| Compound | Symmetry | Functional | Mean atomic volume [Å^3/atom] | experiment |
|---|---|---|---|---|
| orthorhombic Ga2Se3 | Imm2 | AM05 | 25.6 | Ga2Se3 (Cc): volume = 24.56 Å³/atom (diffraction) |
| tetragonal LaAu2Sn2 | #139 | MACE-MPA-0 (machine-learned potential) | 25.1 | - |
| InAlO3 | Pmn21 | HSE | 16.7 | - |
| orthorhombic LuTiNO2 | #24 | GGA-PBEsol | 11.1 | - |
| tetragonal CdSiN2 | #119 | TM | 19.0 | - |
| orthorhombic Ge3N2O3 | #63 | HSE | 10.6 | - |
| hexagonal KAuTe | #194 | LDA | 29.1 | volume = 30.36 Å³/atom (diffraction) |
| trigonal Ta4NbTiC3 | #156 | MACE-MPA-0 (machine-learned potential) | 13.7 | - |